DFT results

1. TlPdBr3 (Cmcm, no. 63): r2SCAN+rVV10 largest local moment 0.95 μ_B, spontaneous magnetization 0.00 T, energy by which FM order is favored over the best competing order -107 meV per magnetic atom
2. ScMn4Be8 (I4/mmm): DFT (r2SCAN) ΔEf -0.14 eV per atom
3. KBaMnFeS4 (C2, no. 5): DFT (r2SCAN) net magnetic moment μ 0.00 μ_B/atom
4. SrFe(CN)4 (C2/m, no. 12): DFT (r2SCAN) (remark: the magnetic order is undecided) largest local moment 1.77 μ_B, spontaneous magnetization 0.00 T, energy by which FM order is favored over the best competing order 0.0 meV per magnetic atom
5. PbHgF4 (I4/mcm, no. 140): DFT (r2SCAN) density ρ 8.44 g/cm³, formation energy with respect to competing phases 0 meV atom⁻¹, cohesive energy 3.22 eV per atom
6. BaZnGe (P63/mmc, no. 194): DFT-PBE density ρ 5.41 g/cm³, formation energy with respect to competing phases -52 meV atom⁻¹, cohesive energy 2.75 eV per atom, electronic density of states at the Fermi level N(EF) 0.221 per eV per atom
7. ordered W0.6Mo0.4Cl3 (R-3, no. 148): r2SCAN linear response, mean field mean-field T_N from linear-response exchange constants 626 K
8. KY2CuS4 (Cmcm): DFT-PBEsol ΔEf -1.73 eV per atom
9. Ba2Cu5P7 (P-4m2, no. 115): DFT (r2SCAN) net magnetic moment μ 0.00 μ_B/atom
10. RbPaSe3 (R-3m, no. 166): hybrid DFT (HSE06) calculated E_gap 1.39 eV
11. RbCuZrS3 (P21/m): r2SCAN+rVV10 (remark: the crystal is unstable) energy to release solid elemental sulfur 1.69 eV per S atom
12. KTl2TaTe4 (I-42m, no. 121): r2SCAN+rVV10 elastic shear modulus 7 GPa, Young's modulus E 19 GPa
13. TbCuAl (Imma): DFT (r2SCAN) density ρ 7.55 g/cm³, formation energy with respect to competing phases 68 meV atom⁻¹, electronic density of states at the Fermi level N(EF) 0.53 per eV per atom
14. K2NaSb (P63/mmc, no. 194): HSEsol net magnetic moment μ 0.00 μ_B/atom
15. Rb2TcOF4 (P4/mmm): DFT (r2SCAN) density ρ 3.97 g/cm³, formation energy with respect to competing phases -13 meV atom⁻¹, cohesive energy 4.42 eV per atom
16. WO2(TeO3) (C2, no. 5): hybrid DFT (HSE06) calculated E_gap 4.36 eV
17. alpha-LiAlO2 (R-3m): PBE0 V/N 8.0 Å^3/atom; vs measured: LiAlO2 (P41212): volume 10.43 Å³/atom (345 K, diffraction)
18. LuCu5S4 (Pm): DFT (r2SCAN) density ρ 6.17 g/cm³, cohesive energy 4.26 eV per atom; vs measured: LuCu5S4 (hexagonal Cu5RTe4 type): density 5.77 g/cm³ (direct density measurement)
19. SrNi2As2 (P4/nmm): DFT (r2SCAN) bulk modulus B 99 GPa
20. ordered Cs0.5Li0.5FeS2 (Cm, no. 8): DFT (r2SCAN) maximum altermagnetic spin splitting 0.33 eV, mean altermagnetic spin-splitting energy ⟨ΔE⟩ 0.123 eV, stabilization energy of the best altermagnetic state over the best non-altermagnetic state 0.0 meV per magnetic atom
21. Be2Al2O5 (C2/c, no. 15): DFT (r2SCAN) density ρ 3.52 g/cm³, formation energy with respect to competing phases 108 meV atom⁻¹, cohesive energy 6.29 eV per atom
22. K8Sb (I4/mmm, no. 139): DFT (r2SCAN) calculated E_gap 0.00 eV
23. ScPtAl (P-62m, no. 189): r2SCAN, harmonic lowest zone-center optical phonon frequency from r2SCAN (imaginary modes shown as negative) 81 cm⁻¹, highest optical phonon frequency at the Gamma point calculated with r2SCAN without LO/TO splitting 359 cm⁻¹, lowest cell-doubling phonon frequency (r2SCAN, negative if imaginary) 43 cm⁻¹, r2SCAN most negative phonon frequency (0 if no imaginary modes) 0 cm⁻¹, maximum phonon energy ħω_max (r²SCAN) 359 cm⁻¹, mean vibrational frequency from the r²SCAN functional 184 cm⁻¹
24. (CH3OCl)(HCl) (P21): r2SCAN+D4 density ρ 1.57 g/cm³, formation energy with respect to competing phases 175 meV atom⁻¹
25. LuBiWO6 (P21): hybrid DFT (HSE06) calculated E_gap 3.46 eV
26. CuZnF4 (P21/c, no. 14): DFT (r2SCAN) density ρ 4.96 g/cm³, cohesive energy 3.69 eV per atom
27. iron antimonate (P2/c, no. 13): DFT (r2SCAN) density ρ 6.13 g/cm³, cohesive energy 4.69 eV per atom; vs measured: FeSbO4 (rutile, P42/mnm): density 6 g/cm³ (powder)
28. ordered K0.4Na0.6CdOF (P4mm, no. 99): DFT (r2SCAN) ΔEf -2.04 eV per atom
29. TiPO3F3 (P-1), no spin: r2SCAN+rVV10 elastic shear modulus 28.3 GPa, Young's modulus E 66.7 GPa
30. Ba2C2S (P4/nmm): hybrid DFT (HSE06) calculated E_gap 2.71 eV
31. ZrFeSb (F-43m, no. 216): DFT-PBE V/N 19.5 Å^3/atom
32. Cs3Cu2O5 (C2/m, no. 12): DFT (r2SCAN) ΔEf -1.07 eV per atom